With PBEsol+DMFT, we obtain for Co4 Fe3 Ge2 (No. 164) a largest lasting moment of a d shell in the paramagnet of 2.556 μB and a largest instantaneous moment of a d shell of 2.750 μB.
Calculations on Al2 Au8 Mg1 (No. 12) with SCAN+rVV10 yield a density of states within about 0.4 eV of the Fermi level of 0.231 states/eV per atom.
Calculations on Al substituting for Ga in PdNiGa (P4/nmm) (1 in 8) with r2SCAN meta-GGA yield a density of states within about 0.4 eV of the Fermi level of 0.587 states/eV per atom.
Calculations on Ga on the In site (Ga_In) (next to 3 Pd, 2 Pt and 6 Ti) in In2 Pd1 Pt1 Ti2 (No. 187) (substitution level 1/12) with r2SCAN meta-GGA yield a substitution energy of -0.42 eV.
Calculations on O16 Sn1 Ti3 Zr4 (No. 25) with r2SCAN meta-GGA yield a volume of 11.9 Å³ per atom.
With DFT (PBEsol), we obtain for a Ge3 La2 Zn6(10-10) slab (No. 189) (t_film = 13.2 Å) a surface energy of 1.15 J/m².
With optB88-vdW, we obtain for a neutral vacancy on the Cd sublattice (V_Cd) in Cd1 Cs1 Li1 O2 (No. 12) (periodic cell with 30 atoms) a net spin moment of the cell of 1.999 μB and a largest spin moment on one atom of 0.302 μB.
Calculations on Ru1 Zr4 (No. 87) with DFT-LDA yield a density of states within about 0.4 eV of the Fermi level of 1.118 states/eV per atom.
Calculations on a neutral vacancy on the Ba sublattice (V_Ba) in Ba1 Ca2 P2 (No. 164) (periodic cell with 45 atoms) with DFT-LDA yield a net spin moment of the cell of 1.998 μB and a largest spin moment on one atom of 0.083 μB.
Calculations on the (110) surface of PbHfO3 (C2/m) (11.2 Å film) with rev-vdW-DF2 yield a computed band gap of 2.62 eV. Measurements on bulk PbHfO3 (perovskite, Pbam) find a band gap of 3.4 eV (optical measurement).
With r2SCAN meta-GGA, we obtain for Cu on the Al site (Cu_Al) (11-fold site) in δ-Pd2Al3 (11.1% Cu doping) a lattice constant a of 4.191 Å, a lattice constant c of 5.186 Å, a mean distance from the doped site to its 11 nearest neighbours of 2.766 Å and a change in volume per atom of -0.766 %.
With HSE06 hybrid DFT, we obtain for a thin (100)-oriented layer of Ag1 Au6 In2 (thickness ≈ 9 Å, Cu substituted for the outermost In) a work function of 4.68 eV.
With r2SCAN meta-GGA, we obtain for As1 Fe5 (No. 65) (remark: doubtful: it relaxed to a cell whose proportions differ from the given one's by over 8%) a volume of 12.3 Å³ per atom.
With HSE06 hybrid DFT, we obtain for an Al1 Ca1 Cu1(100) slab (No. 139) (t_film = 4.3 Å) an ionization potential of 3.09 eV.
Calculations on a Nb1 Ni2 Sn1(110) slab (No. 225) (t_film = 6.5 Å) with HSE12s yield a work function of 4.67 eV.
Calculations on neutral B at an interstitial site (B_i) in Ba1 Ga2 Ni2 (No. 139) (periodic cell with 25 atoms) with r2SCAN meta-GGA yield a largest shift of a host atom of 0.285 Å.
Calculations on a neutral vacancy on the O sublattice (V_O) in K1 O6 Ru1 Te1 (No. 149) (periodic cell with 27 atoms) with r2SCAN meta-GGA (remark: not the ground state) yield a net spin moment of the cell of 7 μB and a largest spin moment on one atom of 1.670 μB.
Calculations on Bi2 Ni1 Zr4 (No. 140) with DFT (PBEsol) yield a lowest optical phonon at the zone centre (negative if imaginary) of 62.02 cm⁻¹.
With LAK, we obtain for an As1 B1 Si2(110) slab (No. 122) (t_film = 3.6 Å) a computed band gap of 0.45 eV.
Calculations on a neutral O interstitial in GaB2P3 (Cm) (24-atom cell) with HSE06 hybrid DFT yield a computed widest gap near the Fermi level of 1.019 eV and a computed gap between filled and empty levels of 1.019 eV.
Calculations on Cd1 Ge2 N4 Zn1 (No. 7) with DFT (PBEsol) yield a hole mass (harmonic mean over directions) of 0.448 m_e and an energy of mixing from ZnGeN2 and CdGeN2 in the Pna21 structure of 14.91 meV/atom.
With DFT (PBEsol), we obtain for Fe substituting for Pt in Pt (Fm-3m) (1 in 27) (remark: doubtful) a density of states within about 0.4 eV of the Fermi level of 1.368 states/eV per atom and a net spin moment of the cell of 5.299 μB.
With BLYP, we obtain for the (001) surface of B20 NiSi (P213) (6.7 Å film) (remark: doubtful: it includes the strain energy of another functional's geometry) a surface energy of 0.15 J/m².
With EV93, we obtain for Ag2 As1 Cs3 K1 Sb1 (No. 6) a hole mass (harmonic mean over directions) of 1.982 m_e.